First-principles data

Within PET-OMat-S (machine-learned potential), CoNiCu (P3m1) is found to have a cell volume per atom of 11 Å³/atom. Na substituting for Hf in HfZrN2 (P-6m2) (25% Na) was studied in DFT-LDA (remark: doubtful: the average over energy may be far from the value at the Fermi level itself, and can even change the other way), where its N(E) within ~0.4 eV of E_F equals 0.299 states/eV per atom. Within DFT (PBE), a P substitutional on N in rock-salt ZrN (sublattice concentration 1/16) is found to have a N(E) within ~0.4 eV of E_F of 0.314 states/eV per atom. Nb substituting for Hf in HfTi2N3 (I4/mmm) (1 in 5) was studied in DFT (PBE), where its N(E) within ~0.4 eV of E_F equals 0.394 states/eV per atom. Within DFT (PBE), InGa2Al2AsP4 (No. 8) is found to have a cell volume per atom of 22 Å³/atom. Within MACE-MPA-0 (machine-learned potential), In2O3 (P3121) is found to have a cell volume per atom of 13 Å³/atom. In experiments on In2O3 (R-3c), the volume is 12.61 Å³/atom (diffraction). A neutral Hf monovacancy in intermetallic HfZr (No. 187) (simulation box of 36 atoms) was studied in r2SCAN meta-GGA, where its N(E) within ~0.4 eV of E_F equals 0.898 states/eV per atom. A Cl substitutional on O (site 6 of 6) in hafnium zirconium oxide Hf3ZrO8 (No. 25) (sublattice concentration 1/16) was studied in SevenNet-0 (machine-learned potential), where its ΔE_sub equals 4.0 eV. Within DFT (PBEsol), the (010) surface of yttrium indium nitride Y4InN5 (No. 71) (film thickness 4.8 Å) is found to have a calculated energy gap of 1.1 eV. Within SCAN, a Lu substitutional on Na (next to 4 Hg and 4 Na) in intermetallic Na3Hg (No. 139) (sublattice concentration 1/24) is found to have a N(E) within ~0.4 eV of E_F of 0.473 states/eV per atom. Within DFT (PBEsol), an As substitutional on S (site 1 of 2) in Cd3SSe2 (No. 8) (sublattice concentration 1/6) (remark: doubtful) is found to have a ΔE_sub of 2.2 eV. Li substituting for Na (site 3 of 3) in Na5Cl4Br (C2/m) (1 in 15) was studied in HSE06+D3(BJ), where its calculated largest energy gap near the Fermi level equals 5.607 eV and its calculated occupied-unoccupied gap equals 5.607 eV.